We ran EAM (force field) on cubic AgTi3 (Pm-3m) and found that its cell volume per atom is 18 A^3/atom. Experiment gives AgTi3 (P4/mmm) a volume of 17.31 Å³/atom (diffraction).

We ran GGA-PBEsol on monoclinic Ga5In3N8 (Pm) (ε_biax = +1% in the (001) plane) and found that its cell volume per atom is 13 A^3/atom.